First-principles data

Compound; Space group; System; measured; Theory; Remark; Result
Y2AgGa; P4/mmm; at 6 GPa; -; PET-OMat-S (machine-learned potential); -; frequency of the lowest Γ-point optical mode (negative values denote imaginary frequencies) 105.9 cm^-1
Cs2SnPbI6; P4/m; -; -; PET-OMat-S (machine-learned potential); -; frequency of the lowest Γ-point optical mode (negative values denote imaginary frequencies) -48.35 cm^-1
ordered Cd0.5Hg0.5S; P-4m2, #115; -1% uniaxial strain along [110]; -; MACE-MPA-0 (machine-learned potential); -; frequency of the lowest Γ-point optical mode (negative values denote imaginary frequencies) 32.85 cm^-1
GaS; -; sheet; -; PBE; -; frequency of the lowest Γ-point optical mode (negative values denote imaginary frequencies) 68.40 cm^-1
PbAl2ZrO6; P4/mmm; -; -; MACE-MPA-0+D3(BJ) (machine-learned potential); -; frequency of the lowest Γ-point optical mode (negative values denote imaginary frequencies) -223.4 cm^-1
ScCu2InO4; P-3m1; +2% biaxial strain in the (0001) plane; -; r²SCAN; -; frequency of the lowest Γ-point optical mode (negative values denote imaginary frequencies) 42.84 cm^-1
ordered Cd0.5Zn0.5Se; R3m, #160; -; -; PBE; -; frequency of the lowest Γ-point optical mode (negative values denote imaginary frequencies) 41.90 cm^-1
1T-PtS2; -; -3.6% biaxial strain in the (0001) plane; -; GFN1-xTB (tight binding); -; frequency of the lowest Γ-point optical mode (negative values denote imaginary frequencies) -340.1 cm^-1
SnGeSi4; Imm2, #44; -; -; GFN1-xTB (tight binding); -; frequency of the lowest Γ-point optical mode (negative values denote imaginary frequencies) 52.39 cm^-1
SnPb2Se3; P-3m1, #164; -; -; PW91; -; frequency of the lowest Γ-point optical mode (negative values denote imaginary frequencies) 14.43 cm^-1
ordered InSb0.25P0.75; P-43m, #215; +0.8% biaxial strain in the (001) plane; -; PET-OMat-S (machine-learned potential); -; frequency of the lowest Γ-point optical mode (negative values denote imaginary frequencies) 56.07 cm^-1
WZrO5; Pm, #6; -; -; PET-MAD-S 1.6 (machine-learned potential); -; frequency of the lowest Γ-point optical mode (negative values denote imaginary frequencies) -145.7 cm^-1
BaSrZr2O6; Pmm2; -; -; rigid-ion Morse (force field); doubtful; frequency of the lowest Γ-point optical mode (negative values denote imaginary frequencies) 75.83 cm^-1
wurtzite GaN; P6_3mc, #186; -; electronic permittivity 5.35; PBEsol; -; "frequency of the lowest Γ-point optical mode (negative values denote imaginary frequencies) 137.9 cm^-1; mean high-frequency relative permittivity 5.847"
YAlGa2N4; R3m; -; -; PET-MAD-S 1.6 (machine-learned potential); -; frequency of the lowest Γ-point optical mode (negative values denote imaginary frequencies) 94.55 cm^-1
ordered Mg0.75Zn0.25O; R-3m, #166; +1% uniaxial strain along [11-20]; -; rigid-ion Morse (force field); -; frequency of the lowest Γ-point optical mode (negative values denote imaginary frequencies) 128.0 cm^-1
SnGeSi2O8; Cmm2; -; -; SevenNet-l3i5 (machine-learned potential); -; frequency of the lowest Γ-point optical mode (negative values denote imaginary frequencies) 177.7 cm^-1
rhombohedral Al4C3; R-3m, #166; -; -; CHGNet 0.3.0 (machine-learned potential); -; frequency of the lowest Γ-point optical mode (negative values denote imaginary frequencies) 141.7 cm^-1
W2Hf3C5; I-4m2; -; -; PET-MAD-S 1.6 (machine-learned potential); -; frequency of the lowest Γ-point optical mode (negative values denote imaginary frequencies) 63.34 cm^-1
half-Heusler FeTaSb; -; -; -; MACE-MPA-0+D3(BJ) (machine-learned potential); -; frequency of the lowest Γ-point optical mode (negative values denote imaginary frequencies) 131.3 cm^-1
AlGa3P3Sb; Pmm2, #25; -; -; GFN1-xTB (tight binding); -; frequency of the lowest Γ-point optical mode (negative values denote imaginary frequencies) 34.84 cm^-1
cristobalite-type BPO4; -; +1.6% biaxial strain in the (001) plane; "unstrained BPO4 (I-4): size of the birefringence 0.0056 (at 589 nm); unstrained BPO4 (high-cristobalite type, I-4): refractive index 1.597 (at 589 nm, mean index); unstrained BPO4 (tetragonal I-4): electronic permittivity 2.7 (single crystal, in the basal plane, 300 K, FTIR reflectivity)"; PBEsol; -; "frequency of the lowest Γ-point optical mode (negative values denote imaginary frequencies) 214.1 cm^-1; mean high-frequency relative permittivity 2.603; directionally averaged long-wavelength refractive index 1.613; optical birefringence (extraordinary minus ordinary) -0.001"
AgNiCu2; F-43m, #216; -; -; LDA; -; frequency of the lowest Γ-point optical mode (negative values denote imaginary frequencies) 169.3 cm^-1
open-framework Si (Si24); Cmcm, #63; -0.75% biaxial strain in the (001) plane; -; spline MEAM (force field); -; frequency of the lowest Γ-point optical mode (negative values denote imaginary frequencies) 62.58 cm^-1